Simulation summary

With r²SCAN, we obtain for tetragonal Ru2Pt [I4/mmm] a mean atomic volume of 14.1 Å³ per atom.
Calculations on orthorhombic Ba3Sr3Zn2 [Immm] with BEEF-vdW yield a mean atomic volume of 45.7 Å³ per atom.
With HSE, we obtain for InAl4AsSb4 [R3m] a mean atomic volume of 29.1 Å³ per atom.
When unstrained AgAlTe2 (I-42d) is measured, the volume is 29.31 Å³/atom (diffraction). With r2SCAN+SOC, we obtain for tetragonal AgAlTe2 [I-42d] (+0.8% uniaxial strain along [110]) a mean atomic volume of 30.8 Å³ per atom.
Experiment gives unstrained Ga2Se2Te (I41md) a volume of 28.26 Å³/atom (diffraction). With PET-OMat-S (machine-learned potential), we obtain for tetragonal Ga2Se2Te [I4_1md] (+3% biaxial strain in the (100) plane) a mean atomic volume of 31.8 Å³ per atom.
With MACE-MPA-0+D3(BJ) (machine-learned potential), we obtain for orthorhombic Sr3CaS4 [Cmmm] a mean atomic volume of 25.7 Å³ per atom.
Calculations on cubic ScAgPb [F-43m] with LDA yield a mean atomic volume of 22.3 Å³ per atom.
Calculations on tetragonal ZnNiP [P4/nmm] with OFR2 yield a mean atomic volume of 12.9 Å³ per atom.
Calculations on CdLaY [Cmcm] with r²SCAN yield a mean atomic volume of 30.2 Å³ per atom.
Calculations on monoclinic In4Al2NAs5 [Pm] with rev-vdW-DF2 yield a mean atomic volume of 24.9 Å³ per atom.
With AM05, we obtain for orthorhombic MgSn5 [Cmmm] a mean atomic volume of 25.4 Å³ per atom.
With PET-OMat-S (machine-learned potential), we obtain for monoclinic MgBeSe2 [Cm] a mean atomic volume of 21.8 Å³ per atom.
With PET-OMat-S (machine-learned potential), we obtain for hexagonal Mg3Y3PtSi2 [P-62m] a mean atomic volume of 21.4 Å³ per atom.
Calculations on cubic FrCsTiCl6 [F-43m] with r²SCAN yield a mean atomic volume of 31.5 Å³ per atom.
With r2SCAN+D3(BJ)-ATM, we obtain for trigonal K3ScNb2O8 [P-3m1] a mean atomic volume of 16.1 Å³ per atom.
Experimentally, Mn3Si (Fm-3m) has a volume of 11.71 Å³/atom (diffraction). Calculations on cubic Mn3Si [Fm-3m] with PET-OMat-S (machine-learned potential) yield a mean atomic volume of 11.1 Å³ per atom.